Simulation summary

InBP2 in R3m, (11-20)-oriented surface, slab thickness = 5.4 Å / LDA / ionization potential 4.50 eV
Al2CTe in R3m, (11-20) surface, 10.8 Å film / LDA / ionization potential 4.59 eV
ZrO2 in P42/nmc, (100) surface, 5.4 Å film / revTPSS / ionization potential 4.91 eV
alpha-quartz silicon(IV) oxide in P3221, (0001)-oriented surface, slab thickness = 5.5 Å / HSE06@PBE / ionization potential 9.62 eV [measured: SiO2 (amorphous): ionisation energy 9.4 eV]
AlGaInN3 in P21, (001)-oriented surface, slab thickness = 4.9 Å / HSE06@PBE / ionization potential 6.68 eV
rutile titanium(IV) oxide in P42/mnm, (100)-oriented surface, slab thickness = 4.6 Å / PBE / ionization potential 7.95 eV [measured: TiO2 (P42/mnm): ionisation energy 7.36 eV (single crystal, (001) face, photoelectron spectroscopy)]
zinc-blende ZnSe in F-43m, (110)-oriented surface, slab thickness = 4.0 Å / HSE06@PBE / ionization potential 6.47 eV [measured: ionisation energy 6.82 eV ((110) face, photothreshold)]
monoclinic AlGaO3 in C2/m, (110)-oriented surface, slab thickness = 5.8 Å / PBE / ionization potential 7.06 eV
palladium(II) selenite (PdSeO3), nanosheet / LDA / ionization potential 5.73 eV
2H-gallium monophosphide, (10-10)-oriented surface, slab thickness = 10.1 Å / PBE+D3(BJ) / ionization potential 5.23 eV [measured: GaP (F-43m): ionisation energy 6.01 eV]
ZnCdTe2 in I-42d, (110)-oriented surface, slab thickness = 8.9 Å / PBEsol / ionization potential 5.25 eV
GaTlSeTe in R3m, nanosheet, 3-layer / r²SCAN+D3(BJ) (remark: doubtful) / ionization potential 3.80 eV
Al2SrSi2 in P-3m1, (11-20)-oriented surface, slab thickness = 4.2 Å / PBE+D4 / ionization potential 4.07 eV
orthorhombic barium dichloride in Pnma, (001)-oriented surface, slab thickness = 18.7 Å / PBEsol / ionization potential 6.56 eV
c-elemental silicon, (001)-oriented surface, 8.2 Å thick hydrogen-passivated film / PBE / ionization potential 5.15 eV
SnGeO4 in I41md, (110)-oriented surface, slab thickness = 9.4 Å / r2SCAN / ionization potential 8.41 eV
Zn5S3SeTe in Imm2, (100)-oriented surface, slab thickness = 3.9 Å / LAK / ionization potential 5.18 eV
chalcopyrite-type zinc germanium diphosphide, (110)-oriented surface, slab thickness = 9.7 Å / r²SCAN+D3(BJ) / ionization potential 5.58 eV
MoSSe in P-3m1, sheet, 3 layers / PBE (remark: doubtful) / ionization potential 5.37 eV
disodium telluride (Na2Te) in Fm-3m, (111)-oriented surface, slab thickness = 16.4 Å / revPBE / ionization potential 4.00 eV
Al6SbP2As3 in P31m, (10-10)-oriented surface, slab thickness = 6.0 Å / PW91 / ionization potential 5.40 eV
Bi2Sb3AsSe2Te7, nanosheet / PBE (remark: doubtful) / ionization potential 5.11 eV
β-tritin tetranitride, (0001)-oriented surface, slab thickness = 8.6 Å / HSEsol / ionization potential 6.52 eV [measured: Sn3N4 (Fd-3m): ionisation energy 5.9 eV (film)]
orthorhombic palladium disulfide in Pbca, nanosheet, 1 monolayer / r²SCAN+rVV10 / ionization potential 5.73 eV